DFT results

Compound	Space group	Case	Functional	Remark	Cell volume per atom [Å³ per atom]	measured
HfScPdAu3	Imm2, no. 44	-	r²SCAN	-	18	-
TiAuIn2	P4/mmm, no. 123	-1.2% [001] uniaxial strain	HSE12s+SOC	-	19	-
CdZn7Se2Te6	Pmm2, no. 25	-	PBEsol	-	27	-
RbZnInBr6	P312, no. 149	-	PBEsol+D3(BJ)	-	32	-
SrMn2As2	P-3m1, no. 164	-	HSE06	not the ground state; doubtful: it relaxed to a cell whose proportions differ from the given one's by over 8%	25	-
In2O3	C2/m, no. 12	-1.5% [100] uniaxial strain	PBEsol	-	12	unstrained In2O3 (R-3c): volume = 12.61 Å³/atom (diffraction)
ZnHgS2	P3m1, no. 156	-	LDA	-	22	-
Zr2HgI2Br2	C2/m, no. 12	-	r²SCAN	-	33	-
ZrCoAs	F-43m, no. 216	biaxially strained by +2.4% in the (001) plane	r²SCAN	-	17	-
TiPd7	Fm-3m, no. 225	-	EAM (force field)	-	15	-
Sc2SbSe	P4/mmm, no. 123	-	HSE06	-	23	-
WRu3Si4	R3	-	BEEF-vdW	-	14	-
ScRuNiGa	F-43m, no. 216	-	HSE06	-	14	-
HfZrBr8	P2, no. 3	-	r2SCAN+D3(BJ)	-	32	-
ZrNi2Si2	Fmmm	-	MS-B86bl	-	14	ZrNi2Si2 (I4/mmm): volume = 13.61 Å³/atom (diffraction)
Ag2CoBr4	I-42m, no. 121	-	SevenNet-0 (machine-learned potential)	-	33	-
AuAlTe2	I-42d	-	r²SCAN	-	30	-
Cu3Sn	Pm-3m, no. 221	-	HSE06	-	14	Cu3Sn (Cmcm): volume = 14.27 Å³/atom (293 K, diffraction)
CdHg3O4	Pm	+2% biaxial strain in the (010) plane	r2SCAN+D3(BJ)	-	16	-
InHgBi2As2	Pm	-	HSE06	-	28	-
FeNiPd7	Fmm2, no. 42	-	HSE06	-	14	-
ZnScTlSSe3	P1, no. 1	-	LDA	-	25	-
W2Nb2SSe7	P3m1, no. 156	-	r2SCAN+rVV10	-	21	-
Mn2Ge	P6_3/mmc, no. 194	-	HSE12	doubtful	17	-